Computed values

crystal & symmetry & system & functional & remark & result & observed \\
\hline
Mg$_{2}$FeTaO$_{6}$ & R3, No. 146 & chlorine at the oxygen position (site 1 of 2), 16.7% Cl & TASK & not the ground state & calculated widest gap near the Fermi level 2.535 eV; calculated gap between filled and empty levels 1.074 eV & - \\
Na$_{2}$AgCl$_{3}$ & I4/mmm, No. 139 & - & PBEsol & - & calculated widest gap near the Fermi level 1.832 eV; calculated gap between filled and empty levels 1.832 eV & - \\
Gd2Cl3 & C2/m & neutral Gd interstitial, 30-atom cell & HSE06 & doubtful: the run may have ended in a false, metastable or unconverged electronic or spin state & calculated widest gap near the Fermi level 0.557 eV; net spin moment of the cell 92 μB; largest spin moment on one atom 7.112 μB & undoped Gd2Cl3 (C2/m): band gap = 0.85 eV (electrical measurements) \\
SrPdF$_{5}$ & C2/c, No. 15 & gold at the palladium position, 25% Au & PBE0 & doubtful & calculated widest gap near the Fermi level 1.753 eV & - \\
RbKTl$_{2}$Cl$_{4}$ & P2/m, No. 10 & - & HSE06 & - & calculated widest gap near the Fermi level 4.579 eV; calculated gap between filled and empty levels 4.579 eV & - \\
Ca3SiO & Imma & C substituting for Si, 1 in 6 & r²SCAN & - & calculated widest gap near the Fermi level 0.786 eV; calculated gap between filled and empty levels 0.786 eV & undoped Ca3SiO (Imma): band gap = 0.87 eV (powder, diffuse reflectance) \\
Sc2TiVO6 & R3 & Hf substituting for Sc (site 2 of 2), 25% Hf & SCAN & not the ground state & calculated widest gap near the Fermi level 2.937 eV; calculated gap between filled and empty levels 0.000 eV & - \\
Ga$_{8}$P$_{6}$AsSb & Amm2, No. 38 & nitrogen at the phosphorus position (site 3 of 3), 5.56% N & HSE06 & - & calculated widest gap near the Fermi level 0.886 eV; calculated gap between filled and empty levels 0.886 eV & - \\
In3Ga3As2Sb4 & Pmm2 & - & HSE06 & - & calculated widest gap near the Fermi level 0.286 eV; calculated gap between filled and empty levels 0.286 eV & - \\
triclinic Ba2LaRuO6 & P-1 & Rb_Ba, 1 in 6 & HISS & not the ground state; doubtful & calculated widest gap near the Fermi level 0.952 eV & - \\
CrN2 & P63/mmc & neutral O interstitial, 54-atom cell & HISS & - & calculated widest gap near the Fermi level 0.225 eV; calculated gap between filled and empty levels 0.225 eV & - \\
Pb$_{2}$O$_{3}$ & R$\bar{3}$, No. 148 & antimony at the lead position (6-fold site), 1 in 16 & LDA & - & calculated widest gap near the Fermi level 0.942 eV; calculated gap between filled and empty levels 0.000 eV & - \\
Zn$_{7}$S$_{4}$Se$_{3}$ & Cm, No. 8 & neutral selenium monovacancy (site 3 of 3), 28-atom cell & HSE06 & - & calculated widest gap near the Fermi level 2.154 eV; calculated gap between filled and empty levels 2.154 eV & - \\
Cs$_{2}$K$_{2}$ZnSb$_{2}$ & R$\bar{3}$m, No. 166 & germanium at the antimony position, 1 in 8 & r²SCAN+rVV10 & - & calculated widest gap near the Fermi level 0.772 eV; calculated gap between filled and empty levels 0.000 eV & - \\
fergusonite GdTaO$_{4}$ & C2/c, No. 15 & selenium at the tantalum position, 1 in 4 & DSH & doubtful & calculated widest gap near the Fermi level 3.137 eV & - \\
Cs6Fe2O5 & Cm & Cr substituting for Fe (site 1 of 2), 1 in 4 & PBEsol & - & calculated widest gap near the Fermi level 0.431 eV; calculated gap between filled and empty levels 0.431 eV & - \\